{"compound": "CrSb₃S₈", "space_group": "R-3m, rhombohedral", "method": "rev-vdW-DF2", "remark": "doubtful: it includes the strain energy of another functional's geometry", "heat of formation [eV atom⁻¹]": -0.39}
{"compound": "Hg₂GeSiP₄", "space_group": "I-4, tetragonal", "method": "DFT (LDA)", "heat of formation [eV atom⁻¹]": -0.07}
{"compound": "V3Cr4", "space_group": "R3m", "method": "DFT (PBEsol)", "heat of formation [eV atom⁻¹]": -0.07}
{"compound": "Ta2NbMo9", "space_group": "Immm", "method": "optPBE-vdW", "heat of formation [eV atom⁻¹]": -0.11}
{"compound": "Ag₅Cu₄", "space_group": "R3, rhombohedral", "method": "DFT (PBEsol)", "heat of formation [eV atom⁻¹]": 0.11}
{"compound": "Sc4Cu3Ag3", "space_group": "Amm2", "method": "hybrid DFT (HSE06)", "heat of formation [eV atom⁻¹]": -0.24}
{"compound": "Hf₂WTiTe₈", "space_group": "C2/m, monoclinic", "method": "rev-vdW-DF2", "heat of formation [eV atom⁻¹]": -0.53}
{"compound": "CdAl₄Sb₄S", "space_group": "R3m, rhombohedral", "method": "DFT (PBEsol)", "remark": "doubtful: it relaxed to a cell whose proportions differ from the given one's by over 8%", "heat of formation [eV atom⁻¹]": -0.23}
{"compound": "MgHg₃STe₃", "space_group": "Amm2, orthorhombic", "method": "PET-MAD-S 1.6 (machine-learned potential)", "heat of formation [eV atom⁻¹]": -0.41}
{"compound": "ZrGeSSe₃", "space_group": "Cmc2₁, orthorhombic", "method": "DFT (r2SCAN)", "remark": "doubtful: it includes the strain energy of another functional's geometry", "heat of formation [eV atom⁻¹]": -0.94}
{"compound": "RbCdInCl₆", "space_group": "P312, trigonal", "method": "N12", "remark": "doubtful: it includes the strain energy of another functional's geometry", "heat of formation [eV atom⁻¹]": -1.30}
{"compound": "Ca₅Pb₃", "space_group": "P6₃/mcm, hexagonal", "method": "hybrid DFT (HSE06)", "remark": "doubtful: it includes the strain energy of another functional's geometry", "heat of formation [eV atom⁻¹]": -0.60}
{"compound": "CoNi₃Pt₄Se₁₆", "space_group": "P1, triclinic", "method": "SOGGA", "remark": "doubtful: it includes the strain energy of another functional's geometry", "heat of formation [eV atom⁻¹]": -0.35}
{"compound": "Ti₂BrCl₃I₂", "space_group": "Pm, monoclinic", "method": "rev-vdW-DF2", "heat of formation [eV atom⁻¹]": -1.53}
{"compound": "Ca₂SiTe₄", "space_group": "Cmmm, orthorhombic", "method": "DFT (PBEsol)", "heat of formation [eV atom⁻¹]": -0.78}
{"compound": "NbNi₂Al₅", "space_group": "I4/mmm, tetragonal", "method": "MACE-MPA-0 (machine-learned potential)", "heat of formation [eV atom⁻¹]": -0.52}
{"compound": "La₅TlSe₃S", "space_group": "Cm, monoclinic", "method": "DFT (PBEsol)", "heat of formation [eV atom⁻¹]": -1.71}
{"compound": "Y2Cu2O5", "space_group": "C2/m", "experiment": "Y2Cu2O5 (Pna21): formation enthalpy = -2210 kJ/mol (powder, 298.15 K)", "method": "hybrid DFT (HSE06)", "remark": "doubtful: it includes the strain energy of another functional's geometry", "heat of formation [eV atom⁻¹]": -2.20}
{"compound": "Zr₂NiGeSi", "space_group": "C2/m, monoclinic", "method": "DFT (r2SCAN)", "heat of formation [eV atom⁻¹]": -0.92}
{"compound": "SrH₄N₂", "space_group": "I4₁/amd, tetragonal", "experiment": "formation enthalpy = -83.2 kcal/mol (298 K)", "method": "optPBE-vdW", "heat of formation [eV atom⁻¹]": -0.61}
{"compound": "YScAg₄", "space_group": "P4/mmm, tetragonal", "method": "DFT (PBEsol)", "heat of formation [eV atom⁻¹]": -0.33}
{"compound": "CdSe", "space_group": "P4₂/mnm, tetragonal", "experiment": "CdSe (P63mc): formation enthalpy = -144.8 kJ/mol", "method": "hybrid DFT (HSE06)", "heat of formation [eV atom⁻¹]": -0.73}
{"compound": "Ti₄RhCo", "space_group": "P4/mmm, tetragonal", "method": "DFT (PBEsol)", "heat of formation [eV atom⁻¹]": -0.47}
{"compound": "HfZr₃Se₁₂", "space_group": "Cm, monoclinic", "method": "DFT (LDA)", "remark": "doubtful: it includes the strain energy of another functional's geometry", "heat of formation [eV atom⁻¹]": -1.07}
{"compound": "Ba6As4BiSb", "space_group": "P31m", "method": "DFT (PBEsol)", "heat of formation [eV atom⁻¹]": -0.99}
{"compound": "TaVN", "space_group": "P3m1, trigonal", "method": "optPBE-vdW", "remark": "doubtful: it includes the strain energy of another functional's geometry", "heat of formation [eV atom⁻¹]": -0.88}
{"compound": "Z-phase NbCrN", "method": "MACE-MPA-0 (machine-learned potential)", "heat of formation [eV atom⁻¹]": -0.76}
{"compound": "Cd₂Hg₄Zn₆Te₃Se₉", "space_group": "Fmm2, orthorhombic", "method": "MACE-MPA-0 (machine-learned potential)", "heat of formation [eV atom⁻¹]": -0.48}
{"compound": "RbSnTe₂S", "space_group": "P-1, triclinic", "method": "hybrid DFT (HSE06)", "heat of formation [eV atom⁻¹]": -0.64}
{"compound": "Mn2RuSn", "space_group": "F-43m", "method": "DFT (LDA)", "remark": "doubtful: it includes the strain energy of another functional's geometry", "heat of formation [eV atom⁻¹]": 0.12}
{"compound": "Nb₅VCoRh", "space_group": "Pmm2, orthorhombic", "method": "DFT (PBEsol)", "heat of formation [eV atom⁻¹]": -0.16}
{"compound": "SbAsP₆", "space_group": "R3, rhombohedral", "method": "DFT (PBEsol)", "heat of formation [eV atom⁻¹]": 0.08}